Calculated properties

According to HSE06, CdGeHfO6Zn (R3, no. 146) (biaxial ε∥ = +2.25%, (0001) plane) has a calculated smallest direct gap of 3.780 eV. At the PBEsol level, hcp Al (shear strain of +4.5% between the [1-100] and [11-20] directions) shows a τ of 1.826 GPa. According to PBEsol, AuBaBi (P63/mmc, no. 194) has a crystallographic density Dx of 9.509 g cm⁻³, an average nearest-neighbor distance of 3.090 Å, a unit cell dimension a of 4.878 Å, a lattice parameter c of 9.209 Å and an average Au-site bond length (3 nearest neighbors) of 2.816 Å. Experimentally, it has a = 4.886, c = 9.241 Å (diffraction). According to PBEsol, MgTi (R-3m, no. 166) (lattice parameters set to MgHf values) has an electronic density of states near the Fermi level (within about 0.2 eV) of 1.010 states/eV per atom and a mean carrier speed at the Fermi energy of 2.414 10⁵ m/s. At the r2SCAN level, 2H-Si0.5Ge0.5 (uniaxial strain ∥ [11-20]: +2.4%) shows a strain energy of 5.993 meV atom⁻¹ and an applied uniaxial stress (σ > 0 for tension) of 3.739 GPa. According to PBE, Fe4O9Ta2 (P-3c1, no. 165) (biaxial ε∥ = +1.5%, (0001) plane) has an electronic density of states near the Fermi level (within about 0.4 eV) of 0.525 states/eV per atom, a DOS spin polarization near EF of -99.93 %, a largest local magnetic moment (spin contribution) of 3.602 Bohr magnetons, a strain energy of 3.591 meV atom⁻¹ and a mean biaxial stress (tension positive) of 3.559 GPa. According to PBEsol, C3Si5 (Cmm2, no. 35) has a volume per atom of 12 Å³/atom. At the PET-OMat-S+D3(BJ) (machine-learned potential) level, MoSSe (P-6m2, no. 187) (biaxial ε∥ = -1.5%, (0001) plane) shows a strain energy of 6.318 meV atom⁻¹ and a mean biaxial stress (tension positive) of -3.727 GPa. At the PBE level, Se4Ta (P4/mcc, no. 124) shows a lowest optical phonon frequency at Γ (imaginary shown as negative) of 90.12 cm-1. According to PBEsol, CSi4 (R-3m, no. 166) has a crystallographic density Dx of 2.624 g cm⁻³, an average nearest-neighbor distance of 2.082 Å, a unit cell dimension a of 3.491 Å, a lattice parameter c of 44.73 Å and an average C-site bond length (4 nearest neighbors) of 2.043 Å. At the LAK level, ordered Zr0.75Ti0.25N (R-3m, no. 166) (biaxial ε∥ = -3%, (0001) plane) shows an electronic density of states near the Fermi level (within about 0.2 eV) of 0.330 states/eV per atom, a strain energy of 31.72 meV atom⁻¹ and a mean biaxial stress (tension positive) of -14.84 GPa. According to PBE, Hf2LaNaO6 (P4/mmm, no. 123) (at 12 GPa) (remark: doubtful) has a lattice parameter c of 8.146 Å.